Computed values

1. tetragonal Cu₅FBr₄ [I4/mmm, #139]: PBEsol density 6.117 g/cm³, mean distance to the nearest neighbour 2.347 Å, lattice constant a 8.380 Å, lattice constant c 5.075 Å, mean distance from the Cu site to its first shell of neighbours 2.504 Å
2. rhombohedral NbSc₂CaO₆ [R32, #155]: PBE density 4.162 g/cm³, mean distance to the nearest neighbour 2.000 Å, lattice constant a 5.646 Å, lattice constant c 13.82 Å, mean distance from the Ca site to its 3 nearest neighbours 2.223 Å
3. orthorhombic GaAlAs₂ [Ima2, #46]: PBEsol density 4.486 g/cm³, mean distance to the nearest neighbour 2.455 Å, lattice constant a 8.022 Å, lattice constant b 8.021 Å, lattice constant c 11.35 Å
4. tetragonal Rh₂LaAs₂ [P4/nmm, #129]: PBE density 8.703 g/cm³, mean distance to the nearest neighbour 2.649 Å, lattice constant a 4.337 Å, lattice constant c 10.03 Å, mean distance from the La site to its 16 nearest neighbours 3.310 Å [experimental value: a = 4.314, c = 9.88 Å (CaBe2Ge2-type tetragonal, 300 K, x-ray diffraction)]
5. cubic triiron aluminide [Fm3̄m, #225]: PBEsol density 7.028 g/cm³, mean distance to the nearest neighbour 2.462 Å, lattice constant a 5.686 Å, mean distance from the Al site to its 8 nearest neighbours 2.462 Å [experimental value: density = 6.7 g/cm³, a = 5.78 Å (DO3, quoted for 25-35 at.% Al)]
6. B2 cobalt monoaluminide: r2SCAN density 6.346 g/cm³, mean distance to the nearest neighbour 2.444 Å, lattice constant a 2.822 Å, mean distance from the Co site to its 8 nearest neighbours 2.444 Å [experimental value: density = 6.04 g/cm³ (cubic, theoretical density), a = 2.857 Å (CsCl type)]
7. wüstite (ferrous oxide), biaxial ε∥ = -1%, (001) plane: PBEsol density 6.282 g/cm³, mean distance to the nearest neighbour 2.103 Å, shortest distance from O to its first shell of neighbours 2.103 Å, longest distance from O to its first shell of neighbours 2.147 Å, strain normal to the (001) plane 1.045 % [experimental value: unstrained FeO (wüstite, NaCl type, Fm-3m): density = 5.7 g/cm³ (iron-deficient Fe1-xO)]
8. hexagonal WMoS₄ [P6̄m2, #187]: rev-vdW-DF2 density 6.295 g/cm³, mean distance to the nearest neighbour 2.413 Å, lattice constant a 3.170 Å, lattice constant c 12.37 Å, mean distance from the S site to its 3 nearest neighbours 2.413 Å
9. trigonal ZrGeCl₆ [P3̄1m, #162]: rev-vdW-DF2 density 2.768 g/cm³, mean distance to the nearest neighbour 2.510 Å, lattice constant a 6.222 Å, lattice constant c 6.736 Å, mean distance from the Ge site to its 6 nearest neighbours 2.690 Å
10. trigonal ReWS₂Se₂ [P3m1, #156]: PBE+D3(BJ) density 8.954 g/cm³, mean distance to the nearest neighbour 2.441 Å, lattice constant a 3.184 Å, lattice constant c 12.51 Å, mean distance from the Re site to its 6 nearest neighbours 2.471 Å
11. cubic RuAl₂ [Fm3̄m, #225]: PBEsol density 5.242 g/cm³, mean distance to the nearest neighbour 2.517 Å, lattice constant a 5.813 Å, mean distance from the Ru site to its 8 nearest neighbours 2.517 Å [experimental value: RuAl2 (Fddd): density = 6.206 g/cm³ (X-ray)]
12. trigonal Nb₂B [P3̄m1, #164]: PBEsol density 7.592 g/cm³, mean distance to the nearest neighbour 2.243 Å, lattice constant a 3.157 Å, lattice constant c 4.981 Å, mean distance from the B site to its 6 nearest neighbours 2.243 Å
13. Heusler InNi₂Ti, biaxial ε∥ = +1.5%, (001) plane: r2SCAN density 8.225 g/cm³, mean distance to the nearest neighbour 2.639 Å, shortest distance from In to its first shell of neighbours 2.639 Å, longest distance from In to its first shell of neighbours 2.639 Å, strain normal to the (001) plane -1.930 %
14. cubic SrSnO3 [Pm-3m]: PBE density 6.066 g/cm³, mean distance to the nearest neighbour 2.227 Å, lattice constant a 4.114 Å, mean distance from the Sr site to its 12 nearest neighbours 2.909 Å [experimental value: SrSnO3 (orthorhombic, Pnma): density = 6.56 g/cm³ (powder, X-ray density)]
15. cubic titanium disilicide [Fm3̄m, #225]: PBEsol density 3.396 g/cm³, mean distance to the nearest neighbour 2.547 Å, lattice constant a 5.882 Å, shortest distance from Ti to another atom 2.547 Å [experimental value: TiSi2 (Fddd): density = 4.043 g/cm³]
16. hexagonal MoTaS₂Te₂ [P6̄m2, #187]: PBE+D3(BJ) density 7.819 g/cm³, mean distance to the nearest neighbour 2.596 Å, lattice constant a 3.369 Å, lattice constant c 12.88 Å, mean distance from the Mo site to its 6 nearest neighbours 2.708 Å
17. orthorhombic Co₂RhAl [Pmmm, #47]: PBEsol density 8.688 g/cm³, mean distance to the nearest neighbour 2.527 Å, lattice constant a 2.621 Å, lattice constant b 3.556 Å, lattice constant c 5.081 Å, mean distance from the Al site to its 14 nearest neighbours 2.697 Å
18. W [P63/mmc]: PBE density 18.45 g/cm³, mean distance to the nearest neighbour 2.778 Å, lattice constant a 2.778 Å, lattice constant c 4.950 Å, mean distance from the W site to its 12 nearest neighbours 2.864 Å [experimental value: W (bcc, Im-3m): density = 19.3 g/cm³ (wire)]
19. rhombohedral CoCrCl₆ [R3, #146]: rev-vdW-DF2 density 3.233 g/cm³, mean distance to the nearest neighbour 2.262 Å, lattice constant a 5.829 Å, lattice constant c 16.95 Å, mean distance from the Co site to its 6 nearest neighbours 2.252 Å
20. trigonal Ge₂Sn [P3̄m1, #164]: PBE density 5.208 g/cm³, mean distance to the nearest neighbour 2.591 Å, lattice constant a 4.270 Å, lattice constant c 10.66 Å, mean distance from the Sn site to its 4 nearest neighbours 2.747 Å
21. rocksalt tin monotelluride: r2SCAN density 6.327 g/cm³, mean distance to the nearest neighbour 3.185 Å, lattice constant a 6.371 Å, mean distance from the Sn site to its 6 nearest neighbours 3.185 Å [experimental value: density = 6.51 g/cm³ (NaCl structure), a = 6.298 Å (cubic)]
22. NaW2S4 [P2/m]: PBE density 6.286 g/cm³, mean distance to the nearest neighbour 2.506 Å, lattice constant a 5.598 Å, lattice constant b 3.267 Å, lattice constant c 7.495 Å, β of the conventional cell 90.12 °
23. tetragonal bismuth oxysulphide [I4/mmm, #139]: LDA density 9.426 g/cm³, mean distance to the nearest neighbour 2.462 Å, lattice constant a 3.792 Å, lattice constant c 11.81 Å, mean distance from the S site to its 20 nearest neighbours 3.426 Å
24. hexagonal tin monocarbide [P6₃mc, #186]: PBEsol density 6.782 g/cm³, mean distance to the nearest neighbour 2.181 Å, lattice constant a 3.562 Å, lattice constant c 11.65 Å, mean distance from the Sn site to its 4 nearest neighbours 2.182 Å
25. A15 OsMo₃ [Pm3̄n, #223], biaxial ε∥ = -1.2%, (001) plane: PBEsol density 13.36 g/cm³, mean distance to the nearest neighbour 2.525 Å, shortest distance from Os to its first shell of neighbours 2.730 Å, longest distance from Os to its first shell of neighbours 2.775 Å, strain normal to the (001) plane 0.874 % [experimental value: unstrained OsMo3 (Pm-3n): density = 13.1 g/cm³ (approximate)]
26. triclinic Mo₃W [P1̄, #2]: PBEsol density 12.72 g/cm³, mean distance to the nearest neighbour 2.710 Å, lattice constant a 5.199 Å, lattice constant b 5.200 Å, lattice constant c 5.427 Å
27. orthorhombic AlCoAgTi [Pmmm, #47]: PBEsol density 7.097 g/cm³, mean distance to the nearest neighbour 2.574 Å, lattice constant a 3.072 Å, lattice constant b 4.131 Å, lattice constant c 4.455 Å, mean distance from the Ag site to its 8 nearest neighbours 2.640 Å
28. GaHg [P213], +1% uniaxial strain along [001]: PBE density 9.667 g/cm³, mean distance to the nearest neighbour 2.960 Å, shortest distance from Ga to its first shell of neighbours 2.960 Å, longest distance from Ga to its first shell of neighbours 3.572 Å, mean transverse strain -0.578 %
29. W4N3 [I4/mmm]: PBEsol density 16.90 g/cm³, mean distance to the nearest neighbour 2.114 Å, lattice constant a 4.217 Å, lattice constant c 8.590 Å, mean distance from the W site to its first shell of neighbours 2.147 Å
30. cubic Ir₄CuFeSe₈ [F4̄3m, #216], -0.5% strain applied along the [001] axis: PBE (remark: not the ground state) density 8.855 g/cm³, mean distance to the nearest neighbour 2.463 Å, shortest distance from Se to its first shell of neighbours 2.441 Å, longest distance from Se to its first shell of neighbours 2.523 Å, mean transverse strain 0.157 %
31. cubic HfTiO₄ [F4̄3m, #216]: PBEsol density 2.992 g/cm³, mean distance to the nearest neighbour 1.828 Å, lattice constant a 8.638 Å, mean distance from the Ti site to its 4 nearest neighbours 1.807 Å [experimental value: HfTiO4 (Pbcn): density = 7.21 g/cm³]
32. tetragonal Ga₂Mn₂Ca [I4/mmm, #139]: PBE density 5.218 g/cm³, mean distance to the nearest neighbour 2.642 Å, lattice constant a 4.026 Å, lattice constant c 11.36 Å, mean distance from the Ga site to its 5 nearest neighbours 2.545 Å